Crystal & Symmetry & Method & Remark & Enthalpy of formation [eV per atom] & experimental value \\
\hline
NaSrLaBr6 & P3 & RPA@r2SCAN & - & -2.32 & - \\
Zn-In-Al compound Zn$_{2}$InAl$_{2}$ & I4/mmm & vdW-DF-cx & - & 0.07 & - \\
Sc$_{2}$In$_{3}$YN$_{6}$ (scandium indium yttrium nitride) & C2/m & PBEsol & - & -0.88 & - \\
ZrTaNb$_{2}$N$_{4}$ (zirconium tantalum niobium nitride) & Pmm2 & PBEsol & - & -1.43 & - \\
Ti$_{4}$N$_{2}$AsSb & P-6m2 & PBEsol & - & -1.31 & - \\
ordered GaAs$_{0.8}$Sb$_{0.2}$ & I-4m2 & MACE-MPA-0 (machine-learned potential) & - & -0.30 & - \\
Nb2Sn & Cmmm & AM05 & doubtful: it includes the strain energy of another functional's geometry & -0.13 & - \\
LiZnSbO4 & I-4 & PBEsol & - & -1.46 & - \\
Ni-Cu-Al compound Ni$_{2}$CuAl & P4/mmm & LDA & - & -0.44 & Ni2CuAl (alloy, Pm-3m): formation enthalpy = -155.6 kJ/mol (high-temperature direct reaction calorimetry) \\
Sc3Ru2Ni & P4/mmm & SevenNet-0 (machine-learned potential) & - & -0.60 & - \\
CuGe$_{2}$As$_{3}$ & Cc & PBEsol & - & -0.01 & - \\
SrAuCuGe$_{2}$ (strontium gold copper germanide) & I-4m2 & PBEsol & - & -0.46 & - \\
Au2HgGeTe4 & I-42m & PBEsol & - & -0.03 & - \\
Ca-Ag-Ga-Al compound CaAgGaAl$_{2}$ & I4mm & r²SCAN & - & -0.39 & - \\
WTaTiC$_{3}$ (tungsten tantalum titanium carbide) & P-6 & AM05 & - & -0.15 & - \\
Sc4As3S & Cmmm & MACE-MPA-0 (machine-learned potential) & - & -1.52 & - \\
BeZnS$_{2}$ (beryllium zinc sulfide) & Pmn2$_{1}$ & SevenNet-l3i5+D3(BJ) (machine-learned potential) & - & -1.00 & - \\
Lu$_{2}$AsPO$_{8}$ & I-4m2 & PBEsol & - & -2.75 & - \\
Ir-Pd-Cu-Al compound IrPdCuAl & F-43m & PBEsol & - & -0.49 & - \\
V-W-Cr compound VWCr$_{2}$ & Fm-3m & RPA@r2SCAN & - & -0.03 & - \\
YZrN$_{2}$ (yttrium zirconium nitride) & R-3m & rev-vdW-DF2 & - & -2.04 & - \\
Zr$_{2}$Ru$_{3}$Si (zirconium ruthenium silicide) & R-3m & PET-OMat-S (machine-learned potential) & - & -0.59 & - \\
ordered MoGe$_{0.5}$Si$_{1.5}$ & P4/mmm & optB88-vdW & doubtful: it includes the strain energy of another functional's geometry & -0.22 & - \\
TiNbGeC & P-6m2 & MS2 & - & -0.75 & - \\
Ir-Au-Sn compound IrAuSn$_{4}$ & P4/mmm & PBEsol & - & -0.23 & - \\
Zr$_{2}$CP & R-3m & LDA & - & -1.18 & - \\
MgZn2Se3 & Cmc21 & r²SCAN & - & -1.04 & - \\
ordered Sr$_{0.5}$Ca$_{0.5}$Te$_{3}$ & P-4 & r²SCAN & - & -0.85 & - \\
Sb$_{4}$Se$_{4}$BrCl$_{3}$ & P3m1 & r²SCAN & doubtful: it includes the strain energy of another functional's geometry & -0.56 & - \\
Zr$_{2}$NbC$_{3}$ (zirconium niobium carbide) & I4/mmm & LDA & - & -0.86 & - \\
CaPbHf2O6 & Imm2 & r²SCAN & - & -3.28 & - \\
Hf$_{2}$ZrTiN$_{4}$ (hafnium zirconium titanium nitride) & Pmmm & SevenNet-l3i5 (machine-learned potential) & - & -1.74 & - \\